{"compound": "As2Bi3Ga6In2Sb3", "space_group": "C2", "method": "PET-OMAD-S (machine-learned potential)", "K0 [GPa]": 46}
{"compound": "Ga2SSb2Se2Te3", "space_group": "Cm", "method": "PET-MAD-S 1.6 (machine-learned potential)", "remark": "doubtful: it includes the strain energy of another functional's geometry", "E_form [eV per atom]": -0.28}
{"compound": "CaGe3", "system": "(101) film, about 13 Å thick", "method": "HSE12s", "computed energy band gap [eV]": 0.00}
{"compound": "BaF6GaNa", "space_group": "P312", "system": "neutral missing F atom, 27-atom cell, from the pure elements", "method": "SevenNet-0 (machine-learned potential)", "ΔEf [eV]": 4.72}
{"compound": "GaNiV(110)", "space_group": "I4mm", "system": "3.8 Å film", "method": "r2SCAN meta-GGA", "work function Φ [eV]": 4.57}
{"compound": "Eu2CN2Cl2", "space_group": "C2/m", "system": "(100) surface, 4.7 Å film", "method": "HSE06 hybrid DFT", "electron affinity [eV]": 1.46}
{"compound": "Mo2S3Se", "space_group": "Pmc21", "experimental value": "Mo2S3Se (alloy, P63/mmc): optical gap 1.79 eV (1 layer, photoluminescence)", "method": "HSE06+D3", "computed energy band gap [eV]": 1.50}
{"compound": "NbNi2", "space_group": "Cmcm", "method": "DFT (PBEsol)", "volume per atom [A^3/atom]": 12.8}
{"compound": "Ca6IrSr2", "space_group": "Fm-3m", "method": "DFT (PBEsol)", "lowest zone-centre optic mode frequency (negative when imaginary) [1/cm]": 43.22}
{"compound": "Ti2Al", "space_group": "I4/mmm", "system": "Zn substituting for Al, 1 in 9", "method": "r2SCAN meta-GGA", "a-axis length [Å]": 3.162, "c [Å]": 9.921, "doped-site bond distance d_avg, averaged over the 8 nearest neighbours [Å]": 2.764, "ΔV_atom/V_atom [%]": -0.280}
{"compound": "ZrTiSi2O8", "space_group": "Cm", "system": "Ta substituting for Ti, 1 in 4", "method": "r2SCAN meta-GGA", "net spin magnetisation per cell [Bohr magnetons]": 1, "maximum local spin moment [Bohr magnetons]": 0.481}
{"compound": "C2SV4Zn", "space_group": "P-6m2", "system": "neutral C on the S site, 32-atom cell, from the pure elements", "method": "DFT-LDA", "remark": "doubtful: it includes the strain energy of another functional's geometry", "ΔEf [eV]": 2.20}